DFT results

Q: What does PET-MAD-S 1.6+D3(BJ) (machine-learned potential) give for InAl$_2$As$_3$ (#119) (lattice parameters set to InAl$_2$Sb$_3$ values) (remark: without LO-TO splitting)?
A: The top zone-centre optical mode is 306 cm^-1.

Task: estimate the LDA result for tetragonal caesium superoxide (#139) (+2% biaxial (001) strain at constant perpendicular cell length) (remark: without LO-TO splitting).
Answer: top zone-centre optical mode 1204 cm^-1
Measurements on unstrained CsO2 (I4/mmm) find a highest zone-centre phonon of 1134 cm⁻¹ (powder, 295 K, Raman).

Task: estimate the PBE+D3(BJ) result for ordered In$_{0.5}$Ga$_{0.5}$S$_{0.5}$Se$_{0.5}$ (#187) (-1% [1-100] uniaxial strain) (remark: without LO-TO splitting).
Answer: top zone-centre optical mode 320 cm^-1

Q: What does PET-OMat-S (machine-learned potential) give for Ru$_7$Pt (#229) (remark: without LO-TO splitting)?
A: The top zone-centre optical mode is 202 cm^-1.

Q: What does PBEsol give for BaPd$_2$Sb$_2$ (#123) (lattice parameters set to BaPd$_2$As$_2$ values) (remark: without LO-TO splitting)?
A: The top zone-centre optical mode is 260 cm^-1.

Q: What does PBEsol give for palladium monogermanide (#186) (lattice parameters set to PbGe values) (remark: without LO-TO splitting)?
A: The top zone-centre optical mode is 92 cm^-1.

Task: estimate the PBE+D3(BJ) result for CrF2 (P21/c) (+2.4% biaxial strain in the (100) plane, other dimensions held) (remark: without LO-TO splitting).
Answer: top zone-centre optical mode 464 cm^-1

Task: estimate the PBE result for TaRhCo$_2$ (#123) (remark: without LO-TO splitting).
Answer: top zone-centre optical mode 247 cm^-1